Hf2Ti3Rh [R-3m], neutral Hf-on-Rh antisite, 24-atom cell by WC -> density of states within about 0.4 eV of the Fermi level 1.217 states/eV per atom
YAlGe [I4/mmm], Hf substitutional on Y (Hf_Y), 1 in 10 by r²SCAN+SOC (remark: doubtful: it includes the strain energy of another functional's geometry) -> substitution energy 1.0 eV
La₂OS₂ [Cmc2₁] by HSE06 -> volume 23 Å³ per atom
Ag4TeO4S [P213] by r2SCAN -> lattice constant a 8.741 Å [lab value: a = 8.626 Å (powder X-ray diffraction)]
Ta2Si [Pnma], neutral Si-on-Ta antisite (9-fold site), 24-atom cell by PBEsol -> density of states within about 0.4 eV of the Fermi level 0.372 states/eV per atom
A15 V3Au [Pm-3n], Fe substituting for Au, 1 in 8 by AM05 (remark: doubtful: it includes the strain energy of another functional's geometry) -> substitution energy -0.7 eV
Nb₁₀C₇ [C2/m] by HSE06 -> density of states within about 0.4 eV of the Fermi level 0.320 states/eV per atom
Ba₂ZnNAs (010) surface [P2₁/m], 4.1 Å film by HISS -> computed smallest direct gap 1.470 eV
Pt₅NiCu₆ (001) surface [Immm], 11.4 Å film by r2SCAN -> net moment 0.1 μB per atom
BaIr₈P₄ [I4/m] by PBEsol -> bulk modulus 227 GPa
V₃Ir (110) surface [Fm3̄m], 8.4 Å film by HISS+SOC -> density of states within about 0.2 eV of the Fermi level 0.487 states/eV per atom
Co5Si [P4/mmm], (110) surface, 7.3 Å film by HISS -> computed band gap 0.0 eV
rock-salt InP [Fm-3m], Fe substituting for In, 6.25% Fe by vdW-DF3-opt1 -> density of states within about 0.4 eV of the Fermi level 0.500 states/eV per atom
BeZnS2, (010) film, about 12 Å thick ({10-10} on the underlying hexagonal axes), with Te for the outermost S by PBEsol -> ionization potential 4.3 eV
Ba2Ca3Ag2 [C2/m] by rev-vdW-DF2 (remark: doubtful: it relaxed to a cell whose proportions differ from the given one's by over 8%) -> lowest optical phonon at the zone centre (negative if imaginary) 46.61 cm⁻¹
SnGeSeTe (010) surface [R3m], 10.4 Å film by HISS -> ionization potential 4.8 eV
Co₃Cu₄Al [P3m1] by PET-OMat-S (machine-learned potential) -> bulk modulus 150 GPa
β-TaNO (110) surface [P2₁/c], 7.0 Å film by HSE06 -> mean distance to the nearest neighbour 1.964 Å, distance between the film's outermost nuclei 5.684 Å, shortest distance between two atoms 1.867 Å
Sr₃Mg₂In₉ [C2/m], Ag substitutional on In (Ag_In) (8-fold site), 1 in 18 by r²SCAN+rVV10 -> substitution energy 0.0 eV
Y₂Pd₃RhGe₄ [C222], Pt substitutional on Pd (Pt_Pd) (4-fold site), 1 in 9 by r2SCAN -> density of states within about 0.4 eV of the Fermi level 0.460 states/eV per atom
Ba₂PtCuZn₆ [R3̄m], Li substitutional on Zn (Li_Zn), 1 in 18 by HSE06 -> substitution energy 0.1 eV
AgNi₅Se₈ [I4̄m2], neutral Se-on-Ni antisite (Se_Ni) (4-fold site), 28-atom cell, from the pure elements by HSE06 (remark: doubtful: it includes the strain energy of another functional's geometry) -> defect formation energy 1.4 eV
Ti₅Co₃Al₂ (101) surface [P4/mmm], 11.3 Å film by PBEsol (remark: doubtful: two programs disagree under PBEsol) -> net moment 0.1 μB per atom
KSnFI₂ [P2₁/m], freestanding sheet, 2 layers by r²SCAN+D3(BJ) -> cleavage energy 0.3 J/m²